Na4SiO4 (space group P1) / a learned potential, on a structure that the potential relaxed and DFT didn't / mean atomic volume of the structure optimised with a machine-learned potential and not with DFT: 13.63 Å3/atom / MLFF formation energy E_form of the MLFF-optimised structure without DFT re-optimisation: -2.294 eV per atom / energy relative to competing phases from a machine-learning potential, on a geometry optimized with the potential but not with DFT: 85 meV/atom [experiment: Na4SiO4 (P-1): volume = 12.71 Å³/atom (diffraction); Na4SiO4 (monoclinic): formation enthalpy = -2106 kJ/mol (298 K)]
Sc2InCl2F5 (space group P4/mmm, no. 123) / r2SCAN+rVV10 / formation energy from the elements: -3.38 eV per atom
CsFeUO5 (space group P-3m1, no. 164) / PBEsol / volumetric mass density: 5.89 g/cm3
LiCrBO3 (space group P-1) / r2SCAN+U / formation energy from the elements: -2.31 eV per atom
La2ThC2 (space group P-3m1, no. 164) / PBEsol / room-temperature resistivity: 44.1 μΩ·cm
Pa2NiP2 (space group P63/mmc, no. 194) / r²SCAN / magnetic moment: 0.00 μ_B/atom
NaLaCu2P2 (space group P-3m1, no. 164) / r²SCAN / volume per atom: 19.1 Å3/atom
Y2Mn4O7 (space group C2/m, no. 12) / a learned potential, which relaxed it where DFT didn't / average atomic volume at the MLIP-relaxed geometry: 12.56 Å3/atom / E_form (relaxed and evaluated with an ML potential): -2.716 eV per atom / energy relative to competing phases after MLIP-only relaxation: 73 meV/atom
PbF3 (space group R-3, no. 148) / PBE / volumetric mass density: 4.87 g/cm3 / signed distance to the hull of all other phases (positive above): -56 meV/atom / E_coh: 3.72 eV per atom
LaIrAl4Si2 (space group P4/mmm) / r²SCAN / volumetric mass density: 5.62 g/cm3 / signed distance to the hull of all other phases (positive above): -63 meV/atom / E_coh: 5.06 eV per atom / electronic density of states at the Fermi level N(EF): 0.28 per eV per atom
Sr2Mg2Mn2Ge3 (space group I4mm, no. 107) / r²SCAN / formation energy from the elements: -0.48 eV per atom
Pb2Au3I13 (space group R-3, no. 148) / PBE / volume per atom: 101.1 Å3/atom